DFT results

[rev-vdW-DF2] 2H-SnS2 in P-3m1, +2.4% uniaxial strain along [11-20], other dimensions held: lowest optical-branch frequency at the BZ center (negative for an imaginary mode) = 182.7 cm⁻¹
[GGA-PBEsol] C5Si4Ti in No. 119: Voigt–Reuss–Hill shear modulus = 104.0 GPa, polycrystalline Young's modulus (Hill) = 267.3 GPa, stiffness matrix element C11 = 445.2 GPa, stiffness matrix element C12 = 37.27 GPa, stiffness matrix element C13 = 138.0 GPa
[HSE] AlBiGaSb in No. 24: effective mass of electrons = 0.02 m0
[r²SCAN] BiNa3S4 in No. 217: V/N = 23.4 Å³/atom
[PET-OMat-S (machine-learned potential)] BMg3N3 in No. 194, +1.5% [1-100] uniaxial strain: V/N = 12.7 Å³/atom; vs observed: unstrained BMg3N3 (P63/mmc): volume = 12.46 Å³/atom (diffraction)
[WC] Ca4LaMg in No. 123 (remark: doubtful): average DOS within approximately ±0.2 eV of the Fermi level = 1.478 states/eV per atom
[GGA-PBEsol] BrCd2Cl5Fr2 in No. 38: V/N = 31.1 Å³/atom
[HSE12s] S2Se4Ti3 in No. 164: average DOS within approximately ±0.2 eV of the Fermi level = 0.126 states/eV per atom
[r²SCAN] La2NaRbTe4 in No. 10: V/N = 38.7 Å³/atom
[r2SCAN+SOC] AgAuLaZn in No. 160: heat of formation = -0.45 eV atom⁻¹
[HSE] Cd2Fe3Si in No. 166 (remark: without LO-TO splitting): highest-frequency Γ mode without LO–TO splitting = 402 cm⁻¹
[HSE] CoRh7 in No. 225 (remark: not the ground state): magnetic moment per atom = 0.41 μB/atom
[HSE] Mo6NbV in No. 38: average DOS within approximately ±0.2 eV of the Fermi level = 0.362 states/eV per atom
[r2SCAN+SOC] Br2Ca4PSb in No. 10 (remark: doubtful): effective mass of electrons = 0.48 m0
[OFR2] LaYO4 in Cm: computed VBM–CBM gap = 3.53 eV
[GGA-PBEsol] Ga2HfMgO6 in No. 146, -2.4% [11-20] uniaxial strain: strain energy = 4.077 meV atom⁻¹, σ_uniaxial (tensile > 0) = -5.037 GPa